First-principles data

beta-Si₃N₄, As_Si center, charge -2, spin 1/2, about C1 symmetry, nucleus: Si with 4 N at 1.64 to 1.78 Å, 3.54 Å from the atom with the most spin by r²SCAN on HSE06 geometries (remark: this charge is never the stable one; the isotropic part lacks core polarization) -> isotropic HFCC of ²⁹Si 3.55 MHz, ²⁹Si anisotropic hyperfine parameter b (with A∥ = a + 2b) -1.98 MHz
wurtzite GaN, Pᵢ center, chemical potentials referenced to the elemental phases by HSE06 (remark: a lower state may be missing; the guest may have taken a host atom's site; an unsure finite-size correction; not checked against measurements) -> formation energy (charge +5, Fermi level at VBM) -0.43 eV
isolated neutral Se–W diatomic system, head-on approach along the lowest potential curve found, at the stated c.m. energy by scalar-relativistic Hartree-Fock (remark: not checked against measurements; lacks spin-orbit coupling, which matters here) -> minimum interatomic separation R_min in a collision at 1 eV 1.939 Å, minimum interatomic separation R_min in a collision at 3 eV 1.845 Å, minimum interatomic separation R_min in a collision at 10 eV 1.665 Å, minimum interatomic separation R_min in a collision at 30 eV 1.442 Å, minimum interatomic separation R_min in a collision at 100 eV 1.164 Å, minimum interatomic separation R_min in a collision at 300 eV 0.912 Å
zinc-blende GaAs (F-43m), Cl on As's site, in its lowest form at each charge by HSE06 -> thermodynamic transition level ε(+2/0) relative to the valence band maximum at a hydrostatic volumetric strain of -1.5% 1.066 eV, thermodynamic transition level ε(+2/0) relative to the valence band maximum at a hydrostatic volumetric strain of +1.5% 1.138 eV, E_v-referenced +2/0 charge-state transition energy at -2% biaxial strain in the (001) plane, most favourable orientation 0.819 eV, (+2/0) charge transition level above the VBM at -1% strain under uniaxial stress along [110], most favorable defect orientation 0.968 eV, (+2/0) charge transition level above the VBM at +1% strain under uniaxial stress along [110], most favorable defect orientation 1.065 eV
H-atom loss on electron ionization of gaseous CHF₂Cl (products: CF₂Cl⁺ + H + 2 e⁻) by B2GP-PLYP-D3(BJ)//ωB97X-D3(BJ) (remark: this method's mean absolute error is over its lab check's limit) -> E_th (thermochemical, 0 K) 12.72 eV
decomposition of surface-bound BCl₃ to surface-bound BCl₂ and chlorine adatom on Mo(111) by r²SCAN+rVV10//rev-vdW-DF2 (remark: the same calculation in rev-vdW-DF2 missed its lab check) -> forward activation barrier from the adsorbed reactant 0.06 eV, energy of the activated complex relative to the reactant in the gas phase -2.83 eV
Mo native oxide, modeled as a-MoO₃ with 4.1 OH/nm², reaction O-H* + Ru(dmbd)(CO)3 → O-Ru(CO)3(dmbd·H)* (Ru(dmbd)(CO)3 = tricarbonyl(2,3-dimethylbutadiene)ruthenium), cell footprint 1.46 nm² by rev-vdW-DF2//r²SCAN+rVV10 (remark: r2SCAN+rVV10 missed its lab check on barriers; a lower path may exist; a structure isn't fully relaxed; an electron probably moves on adsorption; one patch of a glass that a learned potential made; the path was followed in a higher electronic state) -> activation energy from the adsorbed state 0.74 eV
isolated neutral He–Pt diatomic system, lowest state found, referenced to the free atoms by scalar-relativistic ωB97M-V (remark: not checked against measurements) -> interaction energy ΔE_int at 0.35 Å 702.3 eV, interaction energy ΔE_int at 0.4 Å 494.2 eV, interaction energy ΔE_int at 0.45 Å 353.7 eV, interaction energy ΔE_int at 0.5 Å 257.0 eV
substitutional Ge on the Ta site in amorphous Ta₂N, averaged over sites by PBEsol on r²SCAN geometries (remark: not checked against measurements; a learned potential made the glass; only 1 site gave a value; sites were chosen for an easy hop of the host's atom) -> E_m into a neighbouring V_Ta 0.14 eV
Sr_i in amorphous SiO₂, charge +1, Fermi level at the gap centre, ⟨lowest-energy site⟩ averaged over the simulation cells by r²SCAN+rVV10 on r²SCAN geometries (remark: not checked against measurements; a learned potential made the glass; charge or spin leaves the guest in some cells) -> dissolution energy relative to bulk Sr -1.43 eV, solution energy referenced to the isolated Sr atom -3.41 eV
fluorinated rutile SnO2(110), with 9.3 F per nm², reaction Sn* + 4 F* + Si(CH3)3(OCH3)(g) → Sn vacancy + SnF3(OCH3)(g) + SiF(CH3)3(g) at a top Sn atom (originally bonded to 5 O and 1 F), 1.29 nm² cell by ωB97M-V//r²SCAN+rVV10 (remark: r2SCAN+rVV10 missed its lab check on which materials etch; sensitive to the slab's thickness) -> ΔE_overall per atom removed 5.68 eV
a-HfO₂ slab with 6.7 surface OH per nm², dichlorobis(cyclopentadienyl)hafnium adsorbed on a full inhibitor layer of acetylacetone (enol) (bound by Hacac + OH* → C5H7O2* + H2O; 3.3 per nm²), 1.19 nm² surface unit cell, gas-phase pressure of 10 Pa by transition-state theory on r²SCAN+rVV10 (remark: not checked against measurements; one patch of a glass that a learned potential made; with estimated vibrations) -> log10 of the equilibrium fractional coverage by the intact molecule at 250 °C, ignoring reactions -8.1
Sc-doped wurtzite AlN with Sc on 41.7% of cation sites, (0001) film, equibiaxial strain +2%, one SQS realization (Al₂₈Sc₂₀N₄₈), lowest unconstrained path found for polarization switching in 48 f.u. by r²SCAN+rVV10 (remark: not checked against measurements) -> energy barrier to polarisation reversal, ΔE_b 33.8 meV per formula unit
process BHI₂(g) + e⁻ → BHI(g) + I⁺(g) + 2e⁻ by CCSD(T)//ωB97X-D3(BJ) (remark: not checked against measurements) -> E_th (thermochemical, 0 K) 13.71 eV
the gas-phase reaction Sb(iPr)Cl2 → SbCl2 + iPr by ωB97M(2)//PBE0-D3(BJ) -> reaction enthalpy for bond cleavage at 298 K 234.9 kJ/mol
organosilica glass (SiCOH) with Si:CH3 = 3:2 (model composition Si₂₇C₁₈O₄₅H₅₄), reaction Si-CH3 + HCl → Si-Cl + CH4 of one molecule with one Si-CH3 bond, one bond chosen for a low TS, 1.83 Å long, coordination 3 O + 1 C at the attacked Si and 3 H + 1 Si at the leaving C, angles to the bond at that C 111°, 111°, 111° by r²SCAN on r²SCAN+rVV10 geometries (remark: the same calculation in r2SCAN+rVV10 missed its lab check on reaction energies; the glass is a bond-switching model) -> reaction energy (relative to the gas-phase molecule and pristine glass, by-product in the gas phase, negative if exothermic) -0.96 eV
(101) face of alpha-cristobalite SiO₂ carrying 4.9 hydroxyls per square nanometre as single silanols, O atom (bonded to C and Nb; one of 5 alike) of intact adsorbed Nb(OEt)5, adsorption density 0.61 nm⁻² by HSE06 ΔSCF on r²SCAN+rVV10 geometries (remark: its lab check passed, but had no case like this) -> O 1s XPS peak position on a binding-energy scale zeroed at the adsorbate-free surface's vacuum level and calibrated with one measured line 536.27 eV, O 1s CLS relative to the substrate component -1.69 eV
amorphous multicomponent oxide with In, Ga and Zn cations in a mole ratio of 2:1:2, O atom (bonded to 2 In and 2 Ga; 2.49 Å from the defect) at an O vacancy holding one H (charge +1; as H on metal; the missing O was bonded to 1 In and 2 Ga; nearest metals Ga at 2.1 Å, Ga at 2.4 Å, In at 2.7 Å, Zn at 3.2 Å and Zn at 3.2 Å) by LAK on r²SCAN geometries (remark: such values missed their lab check; a learned potential made the glass) -> ¹⁷O C_Q 3.79 MHz
aqueous conversion of [Hf(NO3)(OH)3(H2O)3] (capped octahedral, singlet, ligand bound by 1 O) to [Hf(NO3)(OH)3(H2O)] (octahedral, singlet, ligand bound by 2 O), balanced by liquid water; ligand, in any protonation state: nitrate by PBE0-D3(BJ)/SMD//B3LYP-D4 with no outer waters (remark: not checked against measurements) -> standard free energy change ΔG° at 25 °C -23.8 kJ/mol
non-crystalline Ga-Zn oxide of metal composition Ga:Zn = 1:1, Zn atom (neighbours O at 1.98, 1.99, 2.02 and 2.09 Å; nearest metal Ga at 2.98 Å; 4.38 Å from the defect) at an O vacancy (charge +1; the missing O was bonded to 4 Zn; nearest metals Zn at 1.9 Å, Zn at 1.9 Å, Zn at 2.1 Å, Zn at 2.8 Å and Ga at 3.3 Å) by HSE06 on r²SCAN geometries (remark: a learned potential made the glass; this form is never the stable one in HSE06) -> s-orbital spin population in the atom's PAW sphere 0.003 electrons, p spin population ρ_p inside the atom's PAW sphere 0.001 electrons, on-site d spin population (PAW sphere) 0.001 electrons
Si(100)-(2×1), with one OH and one H on each dimer, and every OH on the same side of the row, after replacing 1.7 OH per nm² by Cl, 1.18 nm² cell by r²SCAN+rVV10 -> number of cleaved back bonds in the supercell 0.0
gaseous triphenylbismuth (BiPh3), Bi atom (bonded to 3 C), isolated molecule by r²SCAN ΔSCF on r²SCAN+rVV10 geometries (remark: its lab check passed, but lacked some of these elements) -> core-level Bi 4f7/2 binding-energy shift (relative to Bi bonded to 3 C in gaseous BiMe3) -0.24 eV, initial-state part of the Bi 4f7/2 shift (relative to Bi bonded to 3 C in gaseous BiMe3) 0.31 eV, final-state (screening) part of the Bi 4f7/2 shift (relative to Bi bonded to 3 C in gaseous BiMe3) -0.55 eV
isolated neutral V–Os diatomic system, lowest state found, referenced to the free atoms by scalar-relativistic CCSD(T) (remark: not checked against measurements; lacks spin-orbit coupling, which matters here; less sure, as one determinant describes the pair poorly) -> interaction energy ΔE_int at 1.8 Å -3.460 eV
gas-phase dissociative electron attachment e⁻ + HfF(NMe2)2 → HfF(NMe2)⁻ + NMe2 by ωB97M-V//ωB97X-D3(BJ) (remark: not checked against measurements) -> E_th (thermochemical, 0 K) 3.41 eV
the gas-phase dissociative ionization e⁻ + IrOF → IrF⁺ + O + 2 e⁻ by CCSD(T)//ωB97X-D3(BJ) (remark: not checked against measurements; a large triples correction; includes a large, rough spin-orbit shift) -> E_th (thermochemical, 0 K) 15.50 eV
Al/Ir-terminated IrAl(110): Al(Me-amd)(C₂H₅)* -> Al(C₂H₅)* + Me-amd*, Me-amd: N,N'-dimethylacetamidinate by RPBE//rev-vdW-DF2 (remark: the saddle has no imaginary mode on a rigid slab) -> forward activation barrier from the adsorbed reactant 0.11 eV
abstraction reaction ScBr₃ + SiH₃ → ScBr₂ + SiH₃Br in the gas phase by ωB97X-D3(BJ) -> Sc–Br bond distance (reacting bond, first reactant) 2.41 Å, MBO of the reacting Sc–Br bond in reactant 1 1.12, Sc Hirshfeld charge (first reactant) 0.59 e
hexagonal Ga₃Nb₂Hf₃ (P6₃/mcm, hexagonal) by r²SCAN -> cell parameter a 7.901 Å, cell length c 5.436 Å; vs lab value: a = 7.879, c = 5.447 Å (diffraction)
the gas-phase abstraction RhCl3 + H → RhCl2 + HCl by transition-state theory with Eckart tunneling on CCSD(T)//ωB97X-D3(BJ) (remark: not checked against measurements; in ωB97M-V at 300 °C it's limited by collisions, so only an upper bound; a ground state's spin is unsure; a large T1 diagnostic; needs a change of spin, so may be far slower; overstated, as the saddle lies below the reactants; its basis overbinds saddles with such heavy atoms, so the barrier is probably too low) -> log10 of the high-pressure-limit rate constant (cm³ molecule⁻¹ s⁻¹) at 100 °C for the doublet pathway -8.7, log10 of the high-pressure-limit rate constant (cm³ molecule⁻¹ s⁻¹) at 200 °C for the doublet pathway -8.6, log10 of the high-pressure-limit rate constant (cm³ molecule⁻¹ s⁻¹) at 300 °C for the doublet pathway -8.6, log10 of the high-pressure-limit rate constant (cm³ molecule⁻¹ s⁻¹) at 400 °C for the doublet pathway -8.5
gas-phase dissociative electron attachment e⁻ + GeMeI3 → GeMeI2⁻ + I by B2GP-PLYP-D3(BJ)//ωB97X-D3(BJ) (remark: not checked against measurements) -> E_th (thermochemical, 0 K) -0.36 eV
gaseous TiMeCl⁻, doublet, anion of: chloro(methyl)titanium by ωB97X-D3(BJ) (remark: a ground state's spin is unsure) -> internuclear separation R(Ti–C) 2.157 Å, internuclear separation R(Ti–Cl) 2.331 Å, C-Ti-Cl bond angle 153 °
decomposition of surface-bound NH₂NH to surface-bound NH₂N and hydrogen adatom on Ru(101̄1) by harmonic transition-state theory on RPBE//rev-vdW-DF2 -> log₁₀ of the forward rate constant k_f (s⁻¹) at 200 °C 3.3, log₁₀ of the forward rate constant k_f (s⁻¹) at 300 °C 5.3, log₁₀ of the forward rate constant k_f (s⁻¹) at 400 °C 6.6, 300 °C reverse rate constant per site at unit coverages, log10(k/s⁻¹) 1.7